crystal; space group; case; expt.; method; result
Be4NbY2S; P-6m2, No. 187; -; -; DFT-r2SCAN; "shear modulus G 78 GPa; modulus of elasticity 185 GPa"
MoBeZn2N4; Pc, No. 7; -; -; DFT-HSE06; calculated VBM–CBM gap 3.3 eV
AlRuGe; P4/nmm, No. 129; -; -; the learned potential PET-MAD, at its own relaxed structure and not DFT's; "MLFF-relaxed volume 15.87 Å^3/atom; MLIP formation energy of the MLIP-relaxed structure -0.403 eV/atom; energy above hull after MLIP-only relaxation 117 meV per atom"
Cr2MgO7; I41, No. 80; -; -; DFT-PBE; formation enthalpy -1.9 eV/atom
Na2TeO4; Imma, No. 74; -; -; DFT-HSE06; calculated VBM–CBM gap 3.1 eV
AuVS2; R-3m; no spin; AuVS2 (P63/mmc): volume 16.49 Å³/atom (diffraction); DFT-r2SCAN; atomic volume 17 Å^3/atom
Ir2TaGe2; Pnnm, No. 58; -; -; DFT-r2SCAN; "D_calc 15.06 g/cm³; formation energy ΔE_cp relative to the most competing phases 73 meV per atom; cohesive energy 6.49 eV/atom; DOS(E_F) 0.40 per eV per atom"
Na3AsS3; R3c, No. 161; -; Na3AsS3 (P213): volume 22.45 Å³/atom (diffraction); DFT-PBE; atomic volume 24 Å^3/atom
AuNa4K; I4/mcm, No. 140; -; -; DFT-r2SCAN; atomic volume 39 Å^3/atom
Al9Co2Eu; P6/mmm, No. 191; -; -; DFT-PBE; "D_calc 4.08 g/cm³; formation energy ΔE_cp relative to the most competing phases -20 meV per atom; cohesive energy 3.98 eV/atom; DOS(E_F) 0.20 per eV per atom"
Ir5Zr3B2; P4/mbm, No. 127; -; -; DFT-PBE; atomic volume 15 Å^3/atom
InRbH4; I41/a, No. 88; -; -; DFT-HSE06; calculated VBM–CBM gap 5.1 eV
Pd3P2S8; P-3m1; -; -; DFT-r2SCAN; formation enthalpy -0.4 eV/atom
MoMnP; P-62m; j: 0.84, double counting: fixed, kelvin: 600; -; PBEsol+DMFT at 600 K with J = 0.84 eV and a fixed double counting; share of the density of states projected onto magnetic ions at the poorer gap edge in dynamical mean-field theory (0 if there is no gap or a wide band sets it) 0.0 %
Ni4LaSrP4; P4/mmm, No. 123; spin polarization neglected; -; DFT-r2SCAN; formation enthalpy -1.0 eV/atom
Cu3CrF12; P21/m; -; -; r2SCAN+U; formation enthalpy -2.0 eV/atom
RhOs2Hf3P3; Amm2, No. 38; -; -; DFT-r2SCAN; formation enthalpy -1.0 eV/atom
SeAtI; Cm, No. 8; -; -; r2SCAN+rVV10; calculated minimum direct energy gap 0.82 eV
Sn3Pt2PdZr3; P3m1, No. 156; -; -; DFT-r2SCAN; atomic volume 22 Å^3/atom
CaPd3Cu2As3; Cmcm; no spin; -; r2SCAN+rVV10; atomic volume 17 Å^3/atom
Nb3Ba2RbO10; Cmcm, No. 63; -; -; DFT-r2SCAN; formation enthalpy -3.0 eV/atom
OsLiO4; I-4, No. 82; -; -; DFT-PBE; formation enthalpy -1.3 eV/atom
chalcopyrite MgGeP2; -; -; MgGeP2 (sphalerite, F-43m): density 2.92 g/cm³ (298 K, X-ray); r2SCAN+rVV10; "D_calc 3.02 g/cm³; formation energy ΔE_cp relative to the most competing phases 12 meV per atom; cohesive energy 3.64 eV/atom"
Cs6PtSeI2; P21/m; -; -; r2SCAN+rVV10; formation enthalpy -1.1 eV/atom